First-principles data

At the MACE-MPA-0 (machine-learned potential) level, the CsCl-type MgSc (110) surface (12.6 Å thick film) shows a surface energy of 0.98 J m⁻².
According to PBEsol, Ag4Li3Zn (space group Im-3m) has a V/N of 14.9 Å^3/atom.
When GeSe (orthorhombic layered, Pnma) is measured, the ionisation energy is 5.48 eV (XPS). According to LDA, a two-dimensional (2D) nanosheet of α-germanium selenide (space group Pnma) (N = 2 layers) has an ionization potential (IP) of 4.77 eV.
According to PBE, ruthenium at the cobalt position (site 2 of 2) in Co3NiSi8 (space group Fmmm) (1 of 6 replaced) has a density of electronic states g(E) within roughly 0.4 eV on either side of the Fermi level of 0.316 states/eV per atom.